{"formula": "Li2Cr3TeO8", "sg": "R-3m", "xc": "mBJ", "highest spin magnetic moment among all atomic sites [Bohr magnetons]": 2.694}
{"formula": "CoCrS₂Br₂", "case": "2D slab, -0.5% biaxial strain in its plane", "xc": "DFT-PBE", "highest spin magnetic moment among all atomic sites [Bohr magnetons]": 2.652, "elastic strain energy [meV atom⁻¹]": 0.549, "average in-plane stress σ2D (+ tensile, − compressive) [N/m]": -0.558}
{"formula": "Li₄CuFeO₄", "sg": "#10", "xc": "DFT-PBE", "remark": "doubtful", "highest spin magnetic moment among all atomic sites [Bohr magnetons]": 2.071}
{"formula": "HfTiFe₄", "sg": "#164", "xc": "DFT-PBE", "highest spin magnetic moment among all atomic sites [Bohr magnetons]": 1.800}
{"formula": "Ba3V2AlO9", "sg": "Cm", "xc": "DFT-r2SCAN", "highest spin magnetic moment among all atomic sites [Bohr magnetons]": 0.940}
{"formula": "La₂TiFeO₆", "sg": "#38", "xc": "DFT-PBE", "highest spin magnetic moment among all atomic sites [Bohr magnetons]": 3.469}
{"formula": "CrN", "sg": "#139", "xc": "DFT (LDA)", "highest spin magnetic moment among all atomic sites [Bohr magnetons]": 1.764, "observed": "CrN (orthorhombic antiferromagnetic, Pnma): ordered moment = 2.36 μB (for Cr, neutron diffraction)"}
{"formula": "CoNi₂TeO₆", "sg": "#146", "case": "+1.5% shear strain between [11-20] and [0001]", "xc": "DFT-PBE", "highest spin magnetic moment among all atomic sites [Bohr magnetons]": 2.547, "τ [GPa]": 0.868}
{"formula": "ScFe₄Al₈", "sg": "#139", "xc": "DFT-PBE", "highest spin magnetic moment among all atomic sites [Bohr magnetons]": 1.420, "observed": "ordered moment = 1.19 μB (single crystal, for Fe, 8 K, single-crystal neutron diffraction)"}
{"formula": "CoAl2O4", "sg": "Fd-3m", "xc": "PBE+U", "highest spin magnetic moment among all atomic sites [Bohr magnetons]": 2.721, "observed": "ordered moment = 1.9 μB (spinel, for Co, 3 K, neutron powder diffraction)"}
{"formula": "LiMn₂S₄", "sg": "#227", "case": "-1.5% uniaxial strain along [110]", "xc": "DFT-PBE", "highest spin magnetic moment among all atomic sites [Bohr magnetons]": 2.456, "elastic strain energy [meV atom⁻¹]": 0.856, "tension-positive uniaxial stress [GPa]": -1.128}
{"formula": "TiFeO3", "sg": "R3c", "xc": "DFT-PBE", "highest spin magnetic moment among all atomic sites [Bohr magnetons]": 3.429, "observed": "TiFeO3 (ilmenite, R-3): ordered moment = 4 μB (for Fe)"}
{"formula": "β-Mn2V2O7", "sg": "C2/m", "xc": "SCAN", "highest spin magnetic moment among all atomic sites [Bohr magnetons]": 4.262, "observed": "Mn2V2O7 (alpha, triclinic, P-1): ordered moment = 5.19 μB (single crystal, for Mn, 4 K, single-crystal neutron diffraction refinement)"}
{"formula": "Sr₄Gd₃Cu₃", "sg": "#186", "xc": "PBE+U", "highest spin magnetic moment among all atomic sites [Bohr magnetons]": 7.090}
{"formula": "CrF₃", "sg": "#167", "xc": "LAK", "highest spin magnetic moment among all atomic sites [Bohr magnetons]": 2.848, "observed": "ordered moment = 3 μB (rhombohedral VF3 type, for Cr, neutron diffraction)"}
{"formula": "WVSeTe3", "sg": "P3m1", "case": "+1.2% biaxial strain in the (0001) plane", "xc": "DFT (LDA)", "highest spin magnetic moment among all atomic sites [Bohr magnetons]": 0.656}
{"formula": "Ca₄Ni₃F₁₄", "sg": "#189", "xc": "DFT-r2SCAN", "highest spin magnetic moment among all atomic sites [Bohr magnetons]": 1.750}
{"formula": "HfVO4", "sg": "I-4m2", "case": "spins alternating (001) planes", "xc": "DFT-PBEsol", "highest spin magnetic moment among all atomic sites [Bohr magnetons]": 0.796, "energy difference E − EFM (reference initialized as FM) [meV per V atom]": 11.08}
{"formula": "CaMn2Sb2", "sg": "P-3m1", "xc": "DFT-PBEsol", "highest spin magnetic moment among all atomic sites [Bohr magnetons]": 3.664, "observed": "ordered moment = 2.8 μB (trigonal CaAl2Si2-type, for Mn, neutron diffraction)"}
{"formula": "CuBiVO₄", "sg": "#95", "xc": "PBE+U", "highest spin magnetic moment among all atomic sites [Bohr magnetons]": 1.030}
{"formula": "YMo2Fe10", "sg": "Immm", "xc": "DFT-PBE", "highest spin magnetic moment among all atomic sites [Bohr magnetons]": 2.470, "observed": "YMo2Fe10 (alloy, I4/mmm): ordered moment = 1.8 μB (for Fe, 6 K, neutron powder diffraction)"}
{"formula": "Pb₃FeTa₂O₉", "sg": "#8", "xc": "PBE+U", "highest spin magnetic moment among all atomic sites [Bohr magnetons]": 3.750}
{"formula": "Li₂MnCl₄", "sg": "#65", "xc": "DFT-PBEsol", "highest spin magnetic moment among all atomic sites [Bohr magnetons]": 4.302}
{"formula": "CoC2N2S2", "case": "sheet", "xc": "r2SCAN+rVV10", "highest spin magnetic moment among all atomic sites [Bohr magnetons]": 0.828}
{"formula": "BaSr₃Ni₄F₁₆", "sg": "#8", "xc": "DFT-r2SCAN", "highest spin magnetic moment among all atomic sites [Bohr magnetons]": 1.760}
{"formula": "Na₄Mn₅O₁₂", "sg": "#147", "xc": "PBE+U", "highest spin magnetic moment among all atomic sites [Bohr magnetons]": 3.330}
{"formula": "K₃VB₂O₆", "sg": "#58", "xc": "DFT-r2SCAN", "highest spin magnetic moment among all atomic sites [Bohr magnetons]": 1.860}
{"formula": "rhodochrosite (MnCO₃)", "sg": "#167", "xc": "RPBE+U", "remark": "not the ground state", "highest spin magnetic moment among all atomic sites [Bohr magnetons]": 4.696, "observed": "ordered moment = 5 μB (calcite, for Mn)"}
{"formula": "Rb₂MnSe₂", "sg": "#72", "case": "+2.4% biaxial strain in the (100) plane", "xc": "DFT-PBEsol", "highest spin magnetic moment among all atomic sites [Bohr magnetons]": 4.136}
{"formula": "Mn₂SiTeO₇", "sg": "#8", "case": "-2.4% biaxial strain in the (001) plane, other dimensions held", "xc": "WC", "highest spin magnetic moment among all atomic sites [Bohr magnetons]": 3.579}
{"formula": "TiVS₂Se₂", "sg": "#156", "xc": "PBE+D3(BJ)", "highest spin magnetic moment among all atomic sites [Bohr magnetons]": 0.809}
{"formula": "NaCrO₂", "sg": "#12", "case": "-1.5% biaxial strain in the (001) plane", "xc": "DFT (LDA)", "highest spin magnetic moment among all atomic sites [Bohr magnetons]": 2.845}